DFT results

According to GGA-PBEsol, Ti3TaNb2C6 [P-6m2] has a mean density of states in a window of roughly ±0.4 eV centred on E_F of 0.432 states/eV per atom.
At the GGA-PBEsol level, ordered GeS₀.₂₅Se₀.₇₅ [P4/mmm] (remark: without LO-TO splitting) shows an ω_max(Γ) of 193 cm^-1.
At the PBE+D3(BJ) level, In₃Mg [I4/mmm] shows a computed band gap E_g of 0.0 eV.
According to GGA-PBEsol, TiMgGeO₅ [Amm2] has a G_H of 75.05 GPa, a Hill-averaged Young's modulus of 196.3 GPa, a VRH Poisson's ratio of 0.308, a longitudinal acoustic velocity (polycrystalline average) of 8.004 km s⁻¹ and a speed of sound (shear waves, polycrystal) of 4.216 km s⁻¹.
According to SevenNet-0 (machine-learned potential), BiTl₂Rb [Fm3̄m] has a lowest ω_opt(Γ) (< 0 if imaginary) of 44.44 cm^-1.
At the PET-OMat-S (machine-learned potential) level, In₂Cu₃Ni₃ [Pmm2] shows a bulk modulus K of 136 GPa.
According to PBE+D4, HgZn3S2Se2 [P3m1] has an enthalpy of formation of -0.6 eV per atom.
According to GGA-PBEsol, Al₂InAs₂Sb [Imm2] (+0.8% uniaxial strain along [010]) has a mean atomic volume of 26 A^3/atom.
At the GGA-PBE level, Sc₂YN₃ [C2/m] (+3% biaxial strain in the (100) plane, other dimensions held) (remark: doubtful: the gap is so narrow that the bands may be crossed or inverted) shows a computed band gap E_g of 0.1 eV.
At the SevenNet-0 (machine-learned potential) level, AlB4N5 [R3m] shows an enthalpy of formation of -1.0 eV per atom.
According to GGA-PBEsol, Nb₂O₅ [P2/m] (remark: doubtful) has a harmonic average of the effective mass of holes over crystal directions of 1.938 m0.
According to revPBE, body-centered cubic V has a computed band gap E_g of 0.0 eV. Experimentally, it has a band gap of 0 eV (a metal, no gap).
At the GGA-PBE level, PdCo [Cmmm] shows a mean density of states in a window of roughly ±0.2 eV centred on E_F of 0.963 states/eV per atom, a spin polarization near the Fermi level of -74.61 % and a largest single-site spin moment (m_max) of 1.978 Bohr magnetons. When PdCo (alloy, Fm-3m) is measured, the ordered moment is 2 μB (for Co, neutron diffuse scattering).
According to GGA-PBEsol, Na [Im-3m] has a mean atomic volume of 36 A^3/atom. As measured, Na (Im-3m) has a volume of 37.98 Å³/atom (78 K, diffraction).
At the GGA-PBE level, RuSe2 [Pnnm] (on the lattice of FeSe2) shows a computed direct gap E_g,dir of 1.191 eV.
At the PBE+D3(BJ) level, WMoS2Se2 [P-6m2] (remark: without LO-TO splitting) shows an ω_max(Γ) of 455 cm^-1.
At the GGA-PBEsol level, WN [C2/m] shows a mean density of states in a window of roughly ±0.2 eV centred on E_F of 0.207 states/eV per atom, an average v_F of 5.836 10⁵ m/s and a relative energy vs. the P63mc polymorph of 129.0 meV atom⁻¹.
At the PET-MAD-S 1.6+D3(BJ) (machine-learned potential) level, NbLaO₄ [I4₁/a] (+1.5% biaxial strain in the (001) plane, other dimensions held) shows a strain energy per atom of 5.552 meV atom⁻¹ and a mean in-plane stress σ_∥ (positive = tensile) of 4.127 GPa.
At the PET-OMAD-S (machine-learned potential) level, a sheet of Hf2Ti2S4TeSe3 (+1.5% uniaxial strain along a shortest lattice vector, other dimensions held) shows a strain energy per atom of 1.527 meV atom⁻¹ and a σ_2D (uniaxial, tensile positive) of 0.894 N/m.
At the DFT-LDA level, ordered In₀.₅Sc₀.₅N [P3m1] (remark: doubtful) shows a harmonic average of the effective mass of holes over crystal directions of 0.645 m0.
At the PBE+D3(BJ) level, ZrPtS4 [P2/m] (-4.5% uniaxial strain along [010]) shows a mean atomic volume of 19 A^3/atom.
At the GGA-PBE level, Mo₃HfN₄ [P3̄m1] shows a mean density of states in a window of roughly ±0.2 eV centred on E_F of 0.364 states/eV per atom.
At the GGA-PBE level, ordered Ga₀.₅Al₀.₅N [P3m1] (+3% biaxial strain in the (0001) plane) shows a lattice parameter a of 3.268 Å, a c-axis lattice parameter of 15.18 Å, a crystallographic density D_x of 4.426 g/cc, a mean NN distance of 1.946 Å, a shortest Al nearest-neighbour distance of 1.909 Å and a longest Al bond length in the first coordination shell of 1.964 Å.
At the TPSS level, 4H-Au [P63/mmc] (remark: doubtful) shows an average v_F of 13.22 10⁵ m/s.
According to PBE0@PBE, a sheet of Pb2SSe (+0.75% biaxial strain in its plane) has a computed band gap E_g of 2.4 eV.
At the GFN1-xTB (tight binding) level, HfTi3O8 [P2] (+3% biaxial strain in the (001) plane, other dimensions held) shows a harmonic average of the effective mass of holes over crystal directions of 1.189 m0, a strain energy per atom of 12.83 meV atom⁻¹ and a mean in-plane stress σ_∥ (positive = tensile) of 6.537 GPa.
According to GGA-PBE, SrMnOS [Pmmm] has a crystallographic density D_x of 4.056 g/cc, a mean NN distance of 2.315 Å, a lattice parameter a of 4.015 Å, a unit cell dimension b of 4.081 Å, a c-axis lattice parameter of 4.763 Å and an average distance from the Mn site to its 2 nearest neighbors of 2.007 Å.
At the DFT-LDA level, LaLuY2O6 [Pm] (-3% uniaxial strain along [010]) shows an effective mass of electrons of 0.92 m0.
At the MS2 level, HgKAs [P6₃/mmc] (remark: doubtful: it includes the strain energy of another functional's geometry) shows an enthalpy of formation of -0.4 eV per atom.
At the PET-OMAD-S (machine-learned potential) level, Al₂Y₂GeSi [C2/m] (+3% biaxial strain in the (100) plane) shows a strain energy per atom of 21.85 meV atom⁻¹ and a mean in-plane stress σ_∥ (positive = tensile) of 5.511 GPa.
According to GGA-PBEsol, CuNi₂Co [C2/m] (+1% biaxial strain in the (001) plane) has a mean atomic volume of 11 A^3/atom.
According to GGA-PBEsol, RbBrF₆ [R3̄] has an enthalpy of formation of -1.6 eV per atom.